Simulation summary

* Li2O (space group Fm-3m), ε_biax = +1% in the (001) plane: PBE volume 8.7 Å³ per atom; vs experiment: unstrained Li2O (Fm-3m): volume 8.26 Å³/atom (diffraction)
* CdZnTe2 (space group R3m): PBEsol volume 31.0 Å³ per atom
* C15 Ni2Ca (space group Fd-3m): r²SCAN electron-phonon coupling constant λ 0.223, electrons' mean free path at 300 K 6.175 nm
* HgZnTe2 (space group P-4m2): HSEsol (remark: doubtful: it includes the strain energy of another functional's geometry) energy of mixing from ZnTe and HgTe in the F-43m structure 13.08 meV/atom
* zinc blende BAs, ε_biax = -2.4% in the (001) plane: r²SCAN electron effective mass 0.28 electron masses
* Zn2MgSe3 (space group I-4m2): PBEsol static dielectric constant 9.2
* ScAlGaN3 (space group P3m1): PBE volume 9.9 Å³ per atom
* rock salt PbTe (space group Fm-3m), P = 2 GPa: PET-OMAD-S (machine-learned potential) (remark: without LO-TO splitting) highest zone-center phonon 58 cm⁻¹; vs experiment: PbTe (Fm-3m) at ambient pressure: highest zone-centre phonon 31.69 cm⁻¹ (300 K, zone-centre TO phonon)
* BN (space group F-43m), P = 16 GPa: PBEsol (remark: without LO-TO splitting) highest zone-center phonon 1100 cm⁻¹; vs experiment: BN (zinc blende (cubic), F-43m) at ambient pressure: highest zone-centre phonon 1056 cm⁻¹ (Raman scattering)
* β′-ZnAu: MS2 density of states within about 0.2 eV of the Fermi level 0.233 states/eV per atom, mean Fermi velocity 14.63 10⁵ m/s
* ZnBeS2 (space group P-4m2), uniaxial strain ∥ [100]: -3.6%: LDA calculated smallest direct gap 2.771 eV
* CsCl-type CaPd (space group Pm-3m): r²SCAN (remark: doubtful) electron-phonon coupling constant λ 0.130
* Ti2ZrHfN4 (space group P4mm): SevenNet-0 (machine-learned potential) elastic constant C44 91.46 GPa, Poisson's ratio (Hill average) 0.326, longitudinal speed of sound in a polycrystal 7.549 km/s, transverse speed of sound in a polycrystal 3.835 km/s, elastic Debye temperature 577.2 K
* L12 InPt3 (space group Pm-3m): PBE density of states within about 0.2 eV of the Fermi level 0.794 states/eV per atom, mean Fermi velocity 3.798 10⁵ m/s
* MgKP (space group P4/nmm): PET-OMAD-S (machine-learned potential) elastic constant C44 14.72 GPa, highest zone-centre vibration of the computed cell 337.9 cm⁻¹, Poisson's ratio (Hill average) 0.227, longitudinal speed of sound in a polycrystal 5.188 km/s, transverse speed of sound in a polycrystal 3.083 km/s, elastic Debye temperature 349.9 K
* Cs2AgSbCl6 double perovskite (space group Fm-3m): MACE-MPA-0 (machine-learned potential) volume 32.4 Å³ per atom; vs experiment: volume 30.32 Å³/atom (213 K, diffraction)